Calculations on trigonal ordered CdSn₂Se₂.₅Te₀.₅ (space group P3m1) with HSE06 (remark: doubtful) yield a computed lowest direct band-gap energy E_dir of 0.293 eV.
Calculations on trigonal AlSiP (space group P3m1) (-3% uniaxial deformation along [0001]) with GLLB-SC yield a computed lowest direct band-gap energy E_dir of 2.479 eV.
With LDA, we obtain for rhombohedral Ba₂YSbO₆ (space group R-3) (keeping the Ba₂BiSbO₆ lattice) a computed lowest direct band-gap energy E_dir of 3.645 eV.
Calculations on LiCdSeI (space group R3m) with GW (G0W0@PBE) yield a computed lowest direct band-gap energy E_dir of 2.463 eV.
With HSE06, we obtain for trigonal ordered Ba₀.₅Sr₀.₅Al₂O₄ (space group P-31m) a computed lowest direct band-gap energy E_dir of 6.205 eV.
Calculations on tetragonal ordered Mg₀.₂₅Zn₀.₇₅O (space group I-42m) (-0.5% uniaxial deformation along [100]) with GW (G0W0@HSE06) yield a computed lowest direct band-gap energy E_dir of 3.803 eV. Measurements on Mg0.25Zn0.75O (alloy, wurtzite, P63mc) find a band gap of 3.8 eV (film, 300 K, optical absorption).
With mTASK, we obtain for triclinic cesium mercury tin sulfide Cs₂Hg₃Sn₂S₈ (space group P-1) a computed lowest direct band-gap energy E_dir of 3.282 eV.
With HSE06+D3, we obtain for monoclinic ordered BeBr₁.₅I₀.₅ (space group Cm) (keeping the Be₂Cl₃I lattice) a computed lowest direct band-gap energy E_dir of 5.980 eV.
Calculations on cubic distrontium silicide (space group Fm-3m) (biaxially strained by +1.6% in the (001) plane) with rSCAN yield a computed lowest direct band-gap energy E_dir of 0.456 eV.
With HSE06, we obtain for tetragonal ordered Mg₀.₇₅Cd₀.₂₅O (space group P4/mmm) (keeping the Mg₃ZnO₄ lattice) a computed lowest direct band-gap energy E_dir of 5.310 eV.
With HSE06, we obtain for trigonal cesium palladium fluoride Cs₂PdF₆ (space group P-3m1) (at 5 GPa) a computed lowest direct band-gap energy E_dir of 4.415 eV.
Calculations on SrCdO2 (space group P4/mmm) with MN12-SX yield a computed lowest direct band-gap energy E_dir of 2.178 eV.